crystal, symmetry, system, theory, result, experimental value
BaS2, Cmce, -, rev-vdW-DF2, formation energy per atom -1.5 eV atom⁻¹, -
Ta4C3, R3m, (0001) surface, DFT-r2SCAN, E_surf 2.8 J m⁻², -
Pt4HgZn3(011) surface, Pmmm, -, DFT-r2SCAN, electron work function 5.0 eV, -
SiP4Se2, P-1, -, r2SCAN+rVV10, density 2.99 g cm⁻³; formation energy with respect to competing phases 33 meV atom⁻¹; crystal binding energy relative to isolated atoms 3.68 eV atom⁻¹, -
Si28B4C31, P-43m, -, DFT-r2SCAN, G-modulus 191 GPa; E 445 GPa, -
MgZn2As2, Ibca, -, DFT-r2SCAN, bulk modulus K 64 GPa, -
K2CdGeSe4, I-42m, -, "r2SCANh, of the electrons alone, at long wavelengths", linear birefringence 0.306; optical refractive index 2.206, -
MgZrTe2I2, P-3m1, -, r2SCAN+D4, calculated minimum direct energy gap 0.61 eV, -
Ba8AgP5, P1, -, r2SCAN+rVV10, net magnetization 0.0 Bohr magnetons per atom, -
LiIr2Ga2Sn, P6_3/mmc, -, DFT-r2SCAN, G-modulus 34 GPa; E 94 GPa, -
LiTaIrGa, F-43m, -, r2SCAN+rVV10, G-modulus 96 GPa; E 248 GPa, -
ZnTiO3, P2_1/c, -, "r2SCANh, of the electrons alone, at long wavelengths", linear birefringence 0.118; optical refractive index 2.283, -
ZnGa2SnAs4(100) surface, I-4, -, DFT-r2SCAN, E_surf 0.9 J m⁻², -
Cs4KTlTi2O7, P21, -, DFT-r2SCAN, formation energy per atom -2.3 eV atom⁻¹, -
KNbMo2Si6N12, R32, -, DFT-r2SCAN, atomic volume 12 Å^3/atom, -
KPrMgCdS4, P3m1, -, DFT-r2SCAN, formation energy per atom -1.6 eV atom⁻¹, -
alpha-GeSe, Pnma, -, HSE06+D3, calculated band gap 1.4 eV, band gap = 1.2 eV (optical)
Ba5Ga6O14, Cmc2_1, -, DFT-r2SCAN, "Λ50 at 300 K (phonon BTE, r2SCAN) 30.0 nm; r2SCAN BTE 4ph share of heat-carrying phonon scattering at T = 300 K 7.2 %", -
AlSnAsO6, P312, "temperature: 300, mass of: Al, mass: 75.0", "Boltzmann equation in r2SCAN, with Al's mass set to 75", "average lattice thermal conductivity at 300 K (BTE, r2SCAN) with the atomic mass of one element changed 30.26 W m⁻¹ K⁻¹; lattice thermal conductivity along the most conductive direction at 300 K (BTE, r2SCAN, atomic mass of one element changed) 30.41 W m⁻¹ K⁻¹; lattice thermal conductivity along the least conductive direction at 300 K (BTE, r2SCAN, one element's atomic mass modified) 30.18 W m⁻¹ K⁻¹; lattice thermal conductivity anisotropy κ_max/κ_min at 300 K with one element's mass changed (BTE, r2SCAN) 1.01; isotopically pure average lattice thermal conductivity at 300 K (r2SCAN, BTE, one element's mass changed) 30.83 W m⁻¹ K⁻¹; average frequency-normalised phonon broadening at 300 K from Boltzmann transport in r2SCAN with a modified mass for one element 0.78 %", -
(ClF4)(BF4), Amm2, -, DFT-HSE06, calculated band gap 4.3 eV, -
LiCa2BiTi4O12, P4_2mc, -, r2SCANh, calculated band gap 2.8 eV, -
LiSbSe2(110) surface, Fd-3m, -, DFT-r2SCAN, E_surf 0.3 J m⁻², -
YAuS2, R-3m, carriers: holes, "full matrix elements in PBEsol, on HSE06's bands", hole mobility calculated with full matrix elements 64 cm²/Vs, -
ZnNi9O10, P-1, -, r2SCAN+U, net magnetization 0.1 Bohr magnetons per atom, -